Calculated properties

[r2SCAN+D3(BJ)-ATM] Sr3VBiO8 in R3m (remark: without LO-TO splitting): highest optical phonon frequency at Γ = 851 cm^-1
[r²SCAN] BiSe3Sr in C2/m (remark: without LO-TO splitting): highest optical phonon frequency at Γ = 225 cm^-1
[PET-OMAD-S (machine-learned potential)] PbZnSeTe in Cc, on the lattice of CdZnSeTe (remark: without LO-TO splitting): highest optical phonon frequency at Γ = 224 cm^-1
[GGA-PBEsol] ordered Hg0.5Zn0.5Te in R3m (remark: without LO-TO splitting): highest optical phonon frequency at Γ = 173 cm^-1
[PET-OMat-S (machine-learned potential)] AsCu3Se4 in P-43m, P = 1 GPa (remark: without LO-TO splitting): highest optical phonon frequency at Γ = 207 cm^-1
[DFT-LDA] 1T-hafnium(IV) sulfide, (0001) biaxial strain, ε = +1.5% (remark: without LO-TO splitting): highest optical phonon frequency at Γ = 335 cm^-1; vs lab value: unstrained HfS2 (1T, P-3m1): highest zone-centre phonon = 340.2 cm⁻¹ (300 K, Raman scattering)
[PET-OMat-S (machine-learned potential)] C4Hf3Ta in I4/mmm (remark: without LO-TO splitting): highest optical phonon frequency at Γ = 647 cm^-1
[r²SCAN] NiRu2Ti in P4/mmm (remark: without LO-TO splitting): highest optical phonon frequency at Γ = 255 cm^-1
[GGA-PBEsol] ordered Sn0.3Si0.7 in I-4m2 (remark: without LO-TO splitting): highest optical phonon frequency at Γ = 461 cm^-1
[SevenNet-0 (machine-learned potential)] CaF6Ge in R-3m (remark: without LO-TO splitting): highest optical phonon frequency at Γ = 609 cm^-1
[MACE-MPA-0 (machine-learned potential)] Cu2Mg2Sr in I4/mmm (remark: without LO-TO splitting): highest optical phonon frequency at Γ = 238 cm^-1
[GGA-PBEsol] LaTiAs2 in R-3m (remark: without LO-TO splitting): highest optical phonon frequency at Γ = 256 cm^-1
[GGA-PBEsol] Al2GaIr6Zn3 in Immm, strained +1.2% in shear between [001] and [010] (remark: without LO-TO splitting): highest optical phonon frequency at Γ = 335 cm^-1
[GGA-PBEsol] TaHfMoRh in P4mm (remark: without LO-TO splitting): highest optical phonon frequency at Γ = 234 cm^-1
[GGA-PBEsol] BaMgO3Pt in C2/m (remark: without LO-TO splitting): highest optical phonon frequency at Γ = 633 cm^-1
[r²SCAN] zinc-blende aluminium nitride, P = 6 GPa (remark: without LO-TO splitting): highest optical phonon frequency at Γ = 694 cm^-1; vs lab value: AlN (F-43m): highest zone-centre phonon = 646 cm⁻¹ (film, infrared spectroscopic ellipsometry)
[MACE-MPA-0 (machine-learned potential)] CuAu-ordered copper indium disulfide in P-4m2, (100) biaxial strain, ε = +2% (remark: without LO-TO splitting): highest optical phonon frequency at Γ = 275 cm^-1; vs lab value: unstrained CuInS2 (I-42d): highest zone-centre phonon = 328 cm⁻¹ (infrared spectroscopy)
[GGA-PBEsol] Li3AgCl4 in R3m (remark: without LO-TO splitting): highest optical phonon frequency at Γ = 407 cm^-1
[HSE] ordered In0.25Al0.75As in Pmm2 (remark: without LO-TO splitting): highest optical phonon frequency at Γ = 379 cm^-1
[PET-OMat-S (machine-learned potential)] Co2RuSi2 in I4/mmm, +2% biaxial strain in the (001) plane, other dimensions held (remark: without LO-TO splitting): highest optical phonon frequency at Γ = 486 cm^-1
[PET-OMat-S (machine-learned potential)] CdHg3ZnS5 in R3m, at 0.5 GPa (remark: without LO-TO splitting): highest optical phonon frequency at Γ = 305 cm^-1
[r²SCAN] Cd2Se3Zn in P3m1, -3% [0001] uniaxial strain, lateral dimensions fixed (remark: without LO-TO splitting): highest optical phonon frequency at Γ = 240 cm^-1
[r²SCAN] Cd2SiTe4 in I-42m, fixed Mg2SiTe4 cell (remark: without LO-TO splitting): highest optical phonon frequency at Γ = 364 cm^-1
[GGA-PBEsol] Li5BrI4 in I4/mmm (remark: without LO-TO splitting): highest optical phonon frequency at Γ = 320 cm^-1